Computed values

In the lab, HfCo2Ga (Heusler) shows a saturation moment per atom of 0.15 μB. With SCAN+rVV10, we obtain for tetragonal HfCo2Ga [P42/mmc] a net magnetic moment μ of 0.33 μB per atom.
With PET-OMat-S (machine-learned potential), we obtain for tetragonal NbRu4Mo5 [P4/mmm] a formation energy of 0.21 eV per atom.
With hybrid DFT (HSE06), we obtain for cubic manganese aluminum [Pm-3m] ([111] axis strained uniaxially by +1.5%) a net magnetic moment μ of 1.65 μB per atom.
With PET-OMAD-S (machine-learned potential), we obtain for orthorhombic AuCuPdSn [Ama2] a volume per atom of 16.0 A^3/atom.
Calculations on ZnGeO3 [Amm2] with GW (G0W0 from HSE06) yield a calculated direct gap Eg,dir of 4.530 eV.
With mTASK, we obtain for orthorhombic InAl3As3P [Amm2] a median ħω of optical transitions of 5.944 eV.
With DFT (r2SCAN), we obtain for hexagonal Cs6AgAuO2 [P-6m2] a formation energy of -0.78 eV per atom.
With r2SCAN+D3(BJ), we obtain for tetragonal SbGaO3 [P4mm] a volume per atom of 12.2 A^3/atom.
Calculations on orthorhombic BaLi4Se3 [Cmcm] with MACE-MPA-0 (machine-learned potential) yield a compression modulus of 34 GPa.
Calculations on rhombohedral Pd3Pt2Ni3 [R3m] (P = 12 GPa) with MACE-MPA-0 (machine-learned potential) yield a volume per atom of 13.3 A^3/atom.
With OFR2, we obtain for LuFeSi [Pnma] a DOS within ~0.4 eV of EF of 1.011 states/eV per atom.
Calculations on tetragonal Zr4NiIn [P4/mcc] (P = 6 GPa) with DFT (r2SCAN) yield a volume per atom of 19.9 A^3/atom.
With DFT (PBEsol), we obtain for ReSnTeS2Se [Cm] a calculated energy band gap of 0.00 eV.
With vdW-DF-cx, we obtain for monoclinic Bi2InS4Cl [C2/m] a compression modulus of 58 GPa.
In the lab, unstrained C10H8BrN3O2 (P21/m) shows a volume of 11.25 Å³/atom (295 K, diffraction). Calculations on C10H8BrN3O2 [P21/m] (-2% biaxial strain in the (001) plane) with r2SCAN+D3(BJ) yield a volume per atom of 10.3 A^3/atom.
Calculations on monoclinic C5FeSe5 [C2/c] (under biaxial strain of +2% in the (100) plane, other dimensions fixed) with DFT (r2SCAN) yield a mh* (harmonic average over directions) of 1.219 m0.
With DFT (r2SCAN), we obtain for tetragonal Hf8NiCo3 [P4/mmm] (ε_biax = +1.5% in the (001) plane) a DOS within ~0.4 eV of EF of 0.832 states/eV per atom, a DOS spin polarization near EF of -3.40 %, a maximum site-projected spin moment of 1.461 μ_B, a strain energy per atom of 4.559 meV per atom and an average of the two in-plane principal stresses (tension taken as positive) of 2.558 GPa.
Calculations on trigonal TaMo3Se3Te5 [P3m1] with DFT (LDA) yield a DOS within ~0.4 eV of EF of 0.300 states/eV per atom.
With rVV10, we obtain for cubic silane [I-43m] (ε_biax = -0.8% in the (111) plane) (remark: doubtful) a mh* (harmonic average over directions) of 1.200 m0.
With HSE12s+SOC, we obtain for Hf5Hg4Al [P4/mmm] a DOS within ~0.2 eV of EF of 0.742 states/eV per atom.
With MACE-MPA-0 (machine-learned potential), we obtain for tetragonal ScTaCo [P4/nbm] a volume per atom of 16.7 A^3/atom.
With DFT (PBEsol), we obtain for orthorhombic BaCdMnO4 [Fmm2] (remark: doubtful: it relaxed to a cell whose proportions differ from the given one's by over 8%) a net magnetic moment μ of 0.00 μB per atom.
With vdW-DF-cx, we obtain for trigonal Sb2Ga2SSe5 [P-3m1] ([11-20] axis strained uniaxially by -0.5%) a DOS within ~0.2 eV of EF of 0.160 states/eV per atom.
With vdW-DF-C09, we obtain for cubic CoIr3 [Pm-3m] (ε_biax = -2.4% in the (001) plane) a calculated energy band gap of 0.00 eV.
Calculations on tetragonal K2FeFCl4 [P4/mmm] with DFT (r2SCAN) (remark: not the ground state) yield a maximum site-projected spin moment of 4.106 μ_B.
Calculations on tetragonal Mg2ZnGe2O7 [P-421m] with MACE-MPA-0 (machine-learned potential) (remark: without LO-TO splitting) yield a maximum zone-center phonon frequency (no LO-TO splitting) of 792 cm⁻¹.
Calculations on rhombohedral ZnLa2MnO6 [R-3] with DFT (PBEsol) yield a volume per atom of 11.6 A^3/atom.
Calculations on orthorhombic Mn3FeHg2Al2 [Fmmm] with AM05 yield a DOS within ~0.2 eV of EF of 0.615 states/eV per atom, a DOS spin polarization near EF of -34.09 % and a maximum site-projected spin moment of 2.868 μ_B.
Calculations on rhombohedral La3PtPd8 [R-3m] with DFT (r2SCAN) yield a volume per atom of 19.2 A^3/atom.
With AM05, we obtain for tetragonal RbMg4PAs2 [P4/mmm] an electron effective mass of 0.36 m0.
Calculations on orthorhombic Hf2Ti2PdCu [Cmmm] (ε_biax = -3.6% in the (001) plane) with CHGNet 0.3.0 (machine-learned potential) (remark: doubtful: it relaxed to a cell whose proportions differ from the given one's by over 8%) yield a strain energy per atom of 10.73 meV per atom and an average of the two in-plane principal stresses (tension taken as positive) of -3.216 GPa.
Calculations on trigonal NiPtF6 [P312] with DFT (PBEsol) (remark: doubtful) yield a mh* (harmonic average over directions) of 6.038 m0.